1. W2Mo2Te5SSe2 (Cm, #8), (100) plane strained biaxially by +1.2%: r²SCAN+rVV10 maximum first-shell Te–neighbour separation r_max 2.746 angstrom, out-of-plane strain ε⊥ for the (100) orientation -0.636 %
2. PtInTl (F-43m, #216): PBEsol bulk modulus 86 GPa
3. W2Mo2S3Se5 (P3m1, #156), (0001) plane strained biaxially by -0.75%: GFN1-xTB (tight binding) electron effective mass 1.02 m₀
4. TaNb6N7 (R-3, #148), at p = 3 GPa: PBEsol mean atomic volume 10.4 Å³ per atom
5. TiTaMo2 (Imm2, #44): EAM (force field) lowest zone-center optical phonon frequency (negative if imaginary) 116.8 cm⁻¹
6. Ge2ZrHfO6 (Amm2, #38): r²SCAN calculated minimum vertical band gap 3.378 eV
7. SnSiGe2 (P2, #3): PBE formation energy per atom 0.28 eV atom⁻¹
8. BaSrAl7Ge (P4mm, #99), (001)-plane biaxial strain: +3%, cell clamped out of plane: PW91 electronic DOS in a window of about ±0.2 eV centered on the Fermi energy 0.348 states/eV per atom
9. YAl2N3 (P3m1): CHGNet 0.3.0+D3(BJ) (machine-learned potential) (remark: without LO-TO splitting) maximum zone-center phonon frequency (no LO-TO splitting) 760 cm⁻¹
10. BaLaAlO4 (I4mm): HSE06@PBE calculated minimum vertical band gap 4.708 eV
11. In4C2Sn (R3m), +4.5% biaxial strain in the (0001) plane, other dimensions held: vdW-DF-C09 electronic DOS in a window of about ±0.2 eV centered on the Fermi energy 0.306 states/eV per atom
12. Al2AsSb (R3m, #160), (0001) plane strained biaxially by +1.6%: PBE+D3 (remark: doubtful: it includes the strain energy of another functional's geometry) E_strain 9.828 meV atom⁻¹
13. BiSbSeTe2 (C2/m, #12), (100) plane strained biaxially by -1.5%: PBE+D3(BJ) E_strain 3.461 meV atom⁻¹, half-trace of the in-plane stress tensor (compression negative) -1.142 GPa
14. Mn3Co6Ga2Si (I4/mmm, #139), (001) plane strained biaxially by +1%: PW91 total magnetic moment per atom 1.09 μ_B/atom
15. TaCu (P4/mmm, #123): PBEsol elastic stiffness c13 152.7 GPa, elastic stiffness c33 268.4 GPa, elastic stiffness c44 112.7 GPa, νH 0.356, polycrystalline longitudinal elastic wave velocity vl 4.469 km/s, aggregate shear-wave velocity VS 2.113 km/s
16. KMgLaTeO6 (F-43m, #216): PBE formation energy per atom -2.15 eV atom⁻¹
17. SnSiNSb (P3m1, #156), at p = 4 GPa: rev-vdW-DF2 mean atomic volume 22.5 Å³ per atom
18. InAlSb2 (Pmn2_1, #31), (100) plane strained biaxially by +0.75%: PBE E_strain 1.080 meV atom⁻¹, half-trace of the in-plane stress tensor (compression negative) 0.603 GPa
19. LaAlS3 (I-4m2, #119): PBEsol mean atomic volume 25.4 Å³ per atom
20. CoNi3Ge8 (P4/mmm, #123): LDA electronic DOS in a window of about ±0.4 eV centered on the Fermi energy 0.376 states/eV per atom
21. FeRu (P4/mmm), -0.5% uniaxial strain along [100]: PBEsol (remark: doubtful) unit-cell edge length c 3.554 angstrom, ρ 11.16 g/cm3, average distance from each atom to its closest neighbor 2.538 angstrom, shortest center-to-vertex distance in the Fe coordination polyhedron 2.538 angstrom, maximum first-shell Fe–neighbour separation r_max 2.570 angstrom, strain averaged over the two transverse directions 0.125 %
22. Ba2TiSnO6 (Pmm2), +1% biaxial strain in the (010) plane, other dimensions held: PBE (remark: doubtful) hole eff. mass (directional harmonic avg.) 1.152 m₀
23. NbN (Fm-3m): PBEsol length of lattice vector a 4.371 angstrom, ρ 8.501 g/cm3, average distance from each atom to its closest neighbor 2.186 angstrom [observed: a = 4.41 Å (NaCl type (B1)), density 8.43 g/cm³ (B1 (NaCl))]
24. K5AgSe3 (P-62m), +0.75% biaxial strain in the (0001) plane: PBEsol lowest zone-center optical phonon frequency (negative if imaginary) 31.78 cm⁻¹
25. rock-salt PbTe (Fm-3m, #225), [001] axis strained uniaxially by +1%: optB88-vdW E_strain 1.094 meV atom⁻¹, uniaxial stress σ (positive in tension) 0.929 GPa
26. Zr3MnNi2Ge6 (Immm, #71): PBE mean atomic volume 15.8 Å³ per atom
27. Cu2InAlO4 (P-3m1, #164), lattice parameters set to Cu2InGaO4 values: PBE average distance from each atom to its closest neighbor 1.940 angstrom, mean distance between the aluminum site and the 6 closest atoms 2.050 angstrom
28. cassiterite (SnO2): RPBE+D3 mean atomic volume 12.6 Å³ per atom [observed: volume 11.91 Å³/atom (diffraction)]
29. ZrSiO4 (P-421m), at 2.5 GPa: r²SCAN+rVV10 mean atomic volume 10.0 Å³ per atom [observed: ZrSiO4 (I41/amd) at ambient pressure: volume 10.91 Å³/atom (diffraction)]
30. NiAs-type PtSb (P6_3/mmc, #194), (0001) plane strained biaxially by +1%: r²SCAN electronic DOS in a window of about ±0.2 eV centered on the Fermi energy 0.432 states/eV per atom, average band velocity magnitude at EF 7.936 10⁵ m/s, E_strain 2.906 meV atom⁻¹, half-trace of the in-plane stress tensor (compression negative) 2.045 GPa
31. Pb2MoO5 (C2/m, #12): PBEsol hole eff. mass (directional harmonic avg.) 2.030 m₀
32. NiFe (P-6m2, #187), [1-100], [0001] shear strain component = +3%: EAM (force field) E_strain 1.135 meV atom⁻¹, σ_shear 1.043 GPa